We ran LC-ωPBE on C11H24Cl6Al2Te2 (P-1) and found that its calculated Eg is 10.51 eV.

We ran PET-OMat-S+D3(BJ) (machine-learned potential) on La2GeI2 (R-3m) (under 4 GPa) and found that its mean atomic volume is 32.4 Å3/atom. Experiment gives La2GeI2 (R-3m) at ambient pressure a volume of 37.51 Å³/atom (diffraction).

When HfPt7 (Fm-3m) is calculated with r2SCAN, the density of states within about 0.2 eV of the Fermi energy is 0.975 states/eV per atom.

When C8H9BrN2O3 (P-1) is calculated with rVV10, the mean atomic volume is 10.5 Å3/atom. As measured, it has a volume of 10.96 Å³/atom (298 K, diffraction).

We ran r2SCAN0 on CsMnBiCl6 (P312) and found that its calculated Eg is 5.73 eV.

When LiNbRuPb (F-43m) is calculated with LDA, the lowest optical phonon frequency at Γ (imaginary shown as negative) is 159.8 1/cm.

When NiCu7 (I4/mmm) is calculated with PBEsol, the mean atomic volume is 11.2 Å3/atom.

When Ca3MgZn2N2As2 (Pm) is calculated with r2SCAN, the mean atomic volume is 18.5 Å3/atom.

We ran SevenNet-0 (machine-learned potential) on tI16-B2CO and found that its enthalpy of formation is -0.78 eV/atom.

We ran MACE-MPA-0 (machine-learned potential) on Ni2MnFe (Pmm2) and found that its mean atomic volume is 11.6 Å3/atom.

When ordered BaCl1.5Br0.5 (P-3m1) is calculated with PBEsol, the lowest optical phonon frequency at Γ (imaginary shown as negative) is 54.72 1/cm.

When Ge5CdSe4Te2 (Pmm2) is calculated with LDA, the mean atomic volume is 23.2 Å3/atom.